Simulation summary

CuGe2As3 in Cm was studied in DFT (LDA), where its DOS near E<sub>F</sub> (about ±0.4 eV) equals 0.143 states/eV per atom. Pb<sub>2</sub>SnSTe<sub>2</sub> in P3m1 (at a pressure of 3 GPa) was studied in HISS, where its calculated energy gap equals 0.58 eV. Within DFT (r2SCAN), Zn2Cd3SSe4 in Imm2 (-0.75% biaxial strain in the (001) plane) is found to have a lowest optical phonon frequency at Γ (imaginary shown as negative) of 36.26 cm-1. Within SCAN+rVV10, CsRb<sub>2</sub>KS<sub>2</sub> in P-4m2 is found to have a volume of 38.5 A^3/atom. Ru<sub>2</sub>CuAl<sub>3</sub> in Cmmm was studied in DFT (r2SCAN), where its lowest optical phonon frequency at Γ (imaginary shown as negative) equals 138.8 cm-1. KLiCdO<sub>2</sub> in P3m1 was studied in LAK (remark: doubtful: it includes the strain energy of another functional's geometry), where its formation energy per atom equals -1.56 eV atom⁻¹. Within DFT (PBEsol), Ta4NbV2 in Cmmm is found to have a formation energy per atom of 0.03 eV atom⁻¹. Li3Te in Pm-3m was studied in DFT (PBEsol), where its electron-phonon mass enhancement parameter λ equals 0.164 and its electron MFP at 300 K equals 19.05 nm. Within HSEsol, NiCuSb<sub>2</sub> in P-3m1 (biaxial ε<sub>∥</sub> = -2%, (11-20) plane) is found to have a DOS near E<sub>F</sub> (about ±0.2 eV) of 0.268 states/eV per atom, an average Fermi velocity of 9.537 10⁵ m/s, an E(ε) − E(0) of 8.432 meV/atom and a ⟨σ<sub>∥</sub>⟩ (tension positive) of -3.881 GPa. As measured, K2SrTa2O7 (I4/mmm) has a volume of 14.42 Å³/atom (diffraction). Within DFT (r2SCAN), Ruddlesden–Popper K<sub>2</sub>SrTa<sub>2</sub>O<sub>7</sub> is found to have a volume of 14.4 A^3/atom. In experiments on Mg2Sn (Fm-3m), the volume is 25.73 Å³/atom (diffraction). Ni2In-type Mg<sub>2</sub>Sn was studied in TM, where its volume equals 22.8 A^3/atom. Within BEEF-vdW, Fe<sub>3</sub>PbSi<sub>2</sub> in P-6m2 is found to have a volume of 15.6 A^3/atom. Within DFT (LDA), L12 Pt3Ag in Pm-3m (+0.8% uniaxial strain along [001]) is found to have a lowest optical phonon frequency at Γ (imaginary shown as negative) of 124.5 cm-1. Experiment gives LaAl2Ge2 (P-3m1) a volume of 22.43 Å³/atom (diffraction). LaAl2Ge2 in P-3m1 was studied in hybrid DFT (HSE06), where its volume equals 22.4 A^3/atom. Within hybrid DFT (HSE06), TaAsSe in Pbcm is found to have a DOS near E<sub>F</sub> (about ±0.4 eV) of 0.380 states/eV per atom. In the lab, unstrained GaN (P63mc) shows a highest zone-centre phonon of 692 cm⁻¹ (300 K, inelastic x-ray scattering). wurtzite GaN in P6<sub>3</sub>mc (biaxial ε<sub>∥</sub> = +2%, (10-10) plane) was studied in GFN1-xTB (tight binding) (remark: without LO-TO splitting), where its highest phonon wavenumber at q = 0 (without LO–TO splitting) equals 436 cm-1. BiSb<sub>3</sub>STe<sub>5</sub> in Pm (ε_[001] = +2.4%, uniaxial) was studied in rVV10 (remark: doubtful: differences from other cells or methods may come from unequal k-meshes, smearings or other settings), where its lowest optical phonon frequency at Γ (imaginary shown as negative) equals 30.48 cm-1. In<sub>6</sub>P<sub>5</sub>Sb in C222 was studied in vdW-DF2 (remark: doubtful: it includes the strain energy of another functional's geometry), where its formation energy per atom equals -0.14 eV atom⁻¹. Experiment gives AgAlSe2 (I-42d) a band gap of 2.55 eV. Within DFT (LDA), chalcopyrite AgAlSe<sub>2</sub> is found to have a calculated energy gap of 1.03 eV. Within r²SCANh, YGa4AlN6 in P3m1 is found to have a calculated energy gap of 2.99 eV. As measured, unstrained NbN (P63/mmc) has a volume of 10.55 Å³/atom (diffraction). Within SevenNet-l3i5 (machine-learned potential), delta′-NbN in P63/mmc (-0.8% uniaxial strain along [0001]) is found to have a volume of 10.9 A^3/atom. YScCTe in P-6m2 was studied in PET-OMAD-S (machine-learned potential) (remark: without LO-TO splitting), where its highest phonon wavenumber at q = 0 (without LO–TO splitting) equals 467 cm-1. Within DFT (r2SCAN), Pb<sub>6</sub>CdSe<sub>7</sub> in I4/mmm is found to have a volume of 28.7 A^3/atom. ZrS<sub>2</sub> in R-3m (at a pressure of 2 GPa) was studied in rev-vdW-DF2, where its lowest optical phonon frequency at Γ (imaginary shown as negative) equals 155.5 cm-1.